According to PBE, Ge2Al2S5 (P-3m1, #164) (remark: doubtful: it includes the strain energy of another functional's geometry) has a formation energy per atom of -0.6 eV atom⁻¹.
According to PET-OMAD-S+D3(BJ) (machine-learned potential), BiTe (P-3m1) (+2.4% biaxial strain in the (0001) plane, other dimensions held) has a strain-induced change in total energy of 9.859 meV per atom and an average in-plane stress (tensile positive) of 1.911 GPa.
At the r2SCAN level, Pt2Rh (P-3m1, #164) (ε_biax = +0.75% in the (0001) plane) shows a DOS near EF (about ±0.2 eV) of 1.821 states/eV per atom and a ⟨vF⟩ of 3.633 10⁵ m/s.
According to PBEsol, Zr2PbBaO6 (I4mm, #107) (remark: doubtful) has a mh* (harmonic average over directions) of 1.108 m_e.
According to PET-OMAD-S (machine-learned potential), In3Ag3Li2 (Cm, #8) (ε_biax = +1.5% in the (001) plane) has a strain-induced change in total energy of 2.696 meV per atom and an average in-plane stress (tensile positive) of 1.560 GPa.
Experiment gives CoSi (P213) a formation enthalpy of -100.4 kJ/mol (298 K). At the PBEsol level, cobalt monosilicide (P6_3/mmc, #194) shows a formation energy per atom of 0.0 eV atom⁻¹.
At the PBEsol level, Pd3Rh (Pm-3m) shows a DOS near EF (about ±0.2 eV) of 1.833 states/eV per atom.
At the PBE+D3(BJ) level, Mo3WS5Se3 (Cm, #8) (ε_biax = +1.5% in the (100) plane) shows a longest S–neighbour distance in the first coordination sphere of 2.428 Å and a strain perpendicular to the (100) plane of -0.527 %.
As measured, Cu (Fm-3m) has a volume of 11.79 Å³/atom (293 K, diffraction). According to optB88-vdW, copper has a volume of 12 Å3/atom.
According to PBEsol, La2RuAlO6 (P4/mmm) (at 3 GPa) has a unit-cell parameter a of 3.835 Å, a c of 7.657 Å, a density of 7.399 g/cm3 and an average nearest-neighbor distance of 2.047 Å.
Experiment gives TiO2 (P42/mnm) a volume of 10.39 Å³/atom (300 K, diffraction). At the rigid-ion Morse (force field) level, titanium(IV) oxide (P6_422, #181) shows a volume of 19 Å3/atom.
At the PBE level, PbSi2Ge3 (C222) shows a DOS near EF (about ±0.4 eV) of 0.086 states/eV per atom and a ΔE relative to the I-4m2 configuration of 0.077 meV per atom.